DFT results

## CuCo [#187]
PBEsol results
ΔHf: 0.2 eV atom⁻¹

## NbTi2HfN4 [#10]
PBEsol results
average distance from the Hf site to its 6 nearest neighbors: 2.198 Å

## B2 PtHf
r2SCAN results
volume: 18 Å³ per atom
experimental value: volume 16.85 Å³/atom (diffraction)

## Bi2VSr [#139], (001)-plane biaxial strain: -1%
PBEsol results
calculated band gap: 0.0 eV

## TlMo3Te3 [#176], -0.8% [0001] uniaxial strain
PBEsol results
E(ε) − E(0): 0.950 meV atom⁻¹
uniaxial stress (+ tensile, − compressive): -1.476 GPa

## W3MoSe7Te [P3m1], +3% uniaxial strain along [1-100], other dimensions held
rev-vdW-DF2 results
nearest-neighbor distance averaged over all atoms: 2.565 Å
minimum distance from Se to its nearest neighbors: 2.546 Å
d_max from Se to its first coordination shell: 2.575 Å

## W [Im-3m]
LDA results
average DOS within approximately ±0.2 eV of the Fermi level: 0.473 states/eV per atom
average Fermi velocity: 8.419 10⁵ m/s
G_VRH: 161.7 GPa
Young's modulus (Voigt–Reuss–Hill average): 418.7 GPa
elastic stiffness coefficient c11: 572.5 GPa
elastic stiffness coefficient c12: 224.5 GPa
experimental value: shear modulus 161 GPa (polycrystal, 293 K), Young's modulus 407 GPa (wire), C11 501 GPa (bcc, single crystal, 298 K), C12 198 GPa (cubic, single crystal, 293 K)

## orthorhombic NiGe [Pnma], +3% shear strain between [001] and [100]
SevenNet-0 (machine-learned potential) results
E(ε) − E(0): 2.142 meV atom⁻¹
tangential stress: 1.681 GPa

## B6N5P [#8]
PBE results
ΔHf: -0.7 eV atom⁻¹

## ordered Zr0.5Ti0.5O2 [#12]
PET-OMat-S (machine-learned potential) results
lowest optical phonon frequency at Γ (imaginary shown as negative): 105.4 1/cm

## ZnSiN2 [#187]
r²SCAN+rVV10 results
average DOS within approximately ±0.2 eV of the Fermi level: 0.362 states/eV per atom

## Nb5Ti5Ge6 [#38], uniaxial strain ∥ [100]: +3.6%, transverse dimensions constant
PBEsol results
nearest-neighbor distance averaged over all atoms: 2.605 Å
minimum distance from Ge to its nearest neighbors: 2.558 Å
d_max from Ge to its first coordination shell: 3.240 Å

## Nb5Hf3N8 [#42], (001)-plane biaxial strain: -1.5%
PBEsol results
d_max from N to its first coordination shell: 2.228 Å
out-of-plane strain normal to (001): 1.002 %

## Zn2CdTe3 [#186]
PBEsol results
G_VRH: 19.22 GPa
Young's modulus (Voigt–Reuss–Hill average): 50.61 GPa
elastic stiffness coefficient c11: 71.73 GPa
elastic stiffness coefficient c12: 34.47 GPa
elastic stiffness coefficient c13: 27.88 GPa

## VSSe [P-6m2], spins ferromagnetic
vdW-DF-cx results
volume: 18 Å³ per atom

## ordered Mg0.5Zn0.5Cl2 [#115], -2% [110] uniaxial strain
HSE06@PBE results
calculated band gap: 5.6 eV

## AlRe3 [R-3m]
MACE-MPA-0 (machine-learned potential) results
remark: without LO-TO splitting
top zone-centre optical mode: 242 1/cm

## ZrBaCs2S4 [#164], external pressure of 0.5 GPa
PBE results
a: 4.096 Å
unit-cell parameter c: 16.96 Å
density: 4.197 g/cm^3
nearest-neighbor distance averaged over all atoms: 2.989 Å
minimum distance from Zr to its nearest neighbors: 2.698 Å
d_max from Zr to its first coordination shell: 2.698 Å

## 3C-SiC, +3.6% [110] uniaxial strain
r2SCAN results
E(ε) − E(0): 19.01 meV atom⁻¹
uniaxial stress (+ tensile, − compressive): 16.03 GPa

## InSe, two-dimensional (2D) nanosheet
WC results
remark: without LO-TO splitting
top zone-centre optical mode: 233 1/cm

## Fe2PtPd [Cmmm]
r2SCAN results
magnetic moment: 1.7 μ_B/atom

## Hf3N4 [Fd-3m]
LDA results
calculated band gap: 0.7 eV
experimental value: Hf3N4 (cubic (c-Hf3N4), I-43d): band gap 1.8 eV

## ZrNb2Sr3O9 [#164]
SevenNet-l3i5 (machine-learned potential) results
K0: 165 GPa

## Sc3GaN [Pm-3m]
PBEsol results
density of states at the Fermi level: 0.425 states/eV per atom
G_VRH: 93.57 GPa
Young's modulus (Voigt–Reuss–Hill average): 222.8 GPa
elastic stiffness coefficient c11: 260.6 GPa
elastic stiffness coefficient c12: 49.57 GPa
elastic stiffness coefficient c44: 86.34 GPa